DFT results

DFT-PBEsol gives AuPd2RhMg4 (R-3m) ([0001] axis strained uniaxially by +1%) a volume of 16 Å³/atom.

HISS gives ordered MgYCuAs1.5P0.5 (Cm) a volume of 20 Å³/atom.

AM05 gives copper ditelluride (CuTe2) (Pnnm) a volume of 24 Å³/atom.

vdW-DF-cx predicts that defect chalcopyrite cadmium aluminum selenide (I-4) has a volume of 26 Å³/atom. In experiments on it, the volume is 25.20 Å³/atom (diffraction).

DFT-PBEsol gives Al3Ga2N3As2 (Imm2) a volume of 15 Å³/atom.

DFT (LDA) predicts that TlLi2NaI4 (Cmmm) has a volume of 31 Å³/atom.

DFT-HSE06 gives ScK2CsP2O8 (P-3m1) ([11-20] axis strained uniaxially by +2.4%) a volume of 15 Å³/atom. Measurements on unstrained ScK2CsP2O8 (P-3m1) find a volume of 14.72 Å³/atom (293 K, diffraction).

rev-vdW-DF2 gives TiNbWCu (Pmmm) a volume of 16 Å³/atom.